DFT results

monoclinic HfTaS2Se2 (No. 12), two-dimensional crystal, 2L
functional: HISS
remark: doubtful
work function: 5.10 eV

orthorhombic YIrGa (No. 62), (001) slab, t_film = 15.4 Å
functional: DFT-HSE06
density of states within about 0.2 eV of the Fermi level: 0.527 states/eV per atom

monoclinic In2AlAs3 (No. 5), (100) slab, t_film = 12.6 Å
functional: r2SCAN+D3(BJ)
surface energy: 0.83 J/m²

orthorhombic Li3PS4 (No. 31), I substitutional on S (I_{S}) (site 2 of 3), 1 out of 16
functional: DFT-HSE06
calculated widest gap near the Fermi level: 1.403 eV
calculated gap between filled and empty levels: 1.398 eV
net spin moment of the cell: 1 μB
largest spin moment on one atom: 0.265 μB

3R-CuGaO2, Cr substitutional on Cu (Cr_{Cu}), dopant: Cr, 14.3%
functional: DFT (LDA)
remark: doubtful
calculated widest gap near the Fermi level: 0.479 eV
experiment: undoped CuGaO2 (R-3m): band gap = 2.55 eV (powder, optical absorption)

orthorhombic Pd5AuCu4 (No. 38)
functional: DFT-HSE06
formation energy: -0.19 eV per atom

cubic Co3Ga (No. 225), Ir substitutional on Co (Ir_{Co}) (next to 8 Co), 1 out of 24
functional: DFT-r2SCAN
remark: doubtful
net spin moment of the cell: 38.63 μB

orthorhombic La2RhCo3As4 (No. 21), Ga substitutional on As (Ga_{As}) (site 1 of 3), 1 out of 12
functional: DFT-r2SCAN
density of states within about 0.4 eV of the Fermi level: 0.595 states/eV per atom
spin polarisation near the Fermi level: -0.01 %
net spin moment of the cell: 3.861 μB
largest spin moment on one atom: 1.413 μB

triclinic Zr8Zn3CdO2 (No. 1)
functional: DFT-PBEsol
density of states within about 0.4 eV of the Fermi level: 0.798 states/eV per atom
energy of mixing from Zr4Zn2O and Zr4Cd2O in the C2/m structure: 13.34 meV/atom

orthorhombic CaGe2O5, Nb substitutional on Ge (Nb_{Ge}) (6-fold site), 1 out of 8
functional: DFT-HSE06
lattice constant a: 7.396 Å
lattice constant b: 8.311 Å
lattice constant c: 5.827 Å
mean distance from the doped site to its 6 nearest neighbours: 2.022 Å
change in volume per atom: 3.112 %

orthorhombic LiSrP (No. 62)
functional: B3LYP
calculated band gap: 2.38 eV

monoclinic CaPb3Ge2O8 (No. 5)
functional: DFT-r2SCAN
volume: 15.3 Å³ per atom

Zr3TiAs4 (P3m1), (11-20) surface, 5.6 Å film
functional: DFT (LDA)
remark: doubtful: it includes the strain energy of another functional's geometry
surface energy: 1.72 J/m²

trigonal Mg4CdZn3O8 (No. 156), neutral Cu interstitial (Cu_{i}), 48-atom simulation cell, with respect to the elemental phases
functional: SevenNet-l3i5 (machine-learned potential)
formation energy: 1.90 eV

ZrTi4VN6 (P1), neutral N vacancy (next to 5 Ti and 1 V), 36-atom cell, from the pure elements
functional: DFT-PBEsol
formation energy: 2.61 eV

hexagonal LiBa2AgP2 (No. 187), (11-20) slab, t_film = 6.7 Å
functional: DFT-HSE06
electron affinity: 2.02 eV

trigonal Al2B2P3As (No. 156)
functional: DFT-HSE06
volume: 16.3 Å³ per atom

tetragonal FeWO4Cl (No. 129)
functional: TASK
remark: not the ground state
largest spin moment on one atom: 4.220 μB

hexagonal CaNi3Si2 (No. 191), neutral Ni on the Si site (Ni_{Si}), 36-atom host supercell
functional: DFT-r2SCAN
density of states within about 0.4 eV of the Fermi level: 0.518 states/eV per atom

trigonal Sn2Pt3S3Se7 (No. 156), neutral Pt vacancy (V_{Pt}) (site 1 of 3), 45-atom simulation cell, with respect to the elemental phases
functional: PET-MAD-S 1.6 (machine-learned potential)
remark: doubtful: it includes the strain energy of another functional's geometry
formation energy: 4.29 eV

tetragonal Zr3Al2 (No. 136)
functional: r2SCAN+SOC
density of states within about 0.4 eV of the Fermi level: 0.945 states/eV per atom

tetragonal Ti2VC3 (No. 139), N substitutional on C (N_{C}) (next to 5 Ti and 1 V), dopant: N, 16.7%
functional: DFT-r2SCAN
lattice constant a: 3.002 Å
lattice constant c: 12.78 Å
mean distance from the doped site to its 6 nearest neighbours: 2.136 Å
change in volume per atom: -1.022 %

hexagonal Ta4AlB10 (No. 191), Ti substitutional on Ta (Ti_{Ta}) (site 1 of 2), dopant: Ti, 25%
functional: DFT-r2SCAN
lattice constant a: 3.048 Å
lattice constant c: 16.59 Å
mean distance from the doped site to its 12 nearest neighbours: 2.391 Å
change in volume per atom: -1.404 %

monoclinic Sn3Si3C4Ge2 (No. 8)
functional: WC
density of states within about 0.4 eV of the Fermi level: 0.137 states/eV per atom

monoclinic ZrTiSe2Te2 (No. 6)
functional: DFT-r2SCAN
density of states within about 0.4 eV of the Fermi level: 0.334 states/eV per atom

monoclinic AlSBr (No. 12), Cd substitutional on Al (Cd_{Al}), 1 out of 12
functional: DFT-r2SCAN
net spin moment of the cell: 1 μB
largest spin moment on one atom: 0.476 μB

orthorhombic InGaAsSb (No. 17)
functional: DFT-r2SCAN
lattice constant a: 6.117 Å
lattice constant b: 6.159 Å
lattice constant c: 6.095 Å

tetragonal Y5InSe4 (No. 87), neutral native Y interstitial (Y_{i}), 30-atom host supercell
functional: DFT-HSE06
density of states within about 0.4 eV of the Fermi level: 0.354 states/eV per atom

hexagonal NaSe (No. 194)
functional: DFT-HSE06
calculated band gap: 1.50 eV

orthorhombic Sc3As2S (No. 71), (010) slab, t_film = 8.0 Å
functional: DFT (LDA)
work function: 3.83 eV

In4GaAsSb4 (I-4m2)
functional: SevenNet-l3i5 (machine-learned potential)
volume: 33.7 Å³ per atom

tetragonal SrCaIn2Al2Se8 (No. 89)
functional: DFT-PBEsol
formation energy: -1.09 eV per atom